Relaxed structures from a DFT study of BAs (F-43m) with Ge on 6.25% of the As sites (2.3×10²¹ cm⁻³); periodic array of neutral dopants, at the undoped r2SCAN lattice

They can include metastable forms, forms that only their symmetry keeps from distorting, and reference structures, such as a clean host or a free molecule. Many lattices were held, and may come from another functional.

A doped cell (GeB16As15), relaxed in r2SCAN on the undoped crystal's lattice:
{"group": "I-43m", "cell": {"a": 9.569}, "sites": [["As", "6b", 0, 0, 0.5], ["As", "24g", 0.0008, 0.2499, 0.7501], ["B", "8c", 0.1255, 0.1255, 0.8745], ["B", "24g", 0.1247, 0.1247, 0.3748], ["Ge", "2a", 0, 0, 0]]}
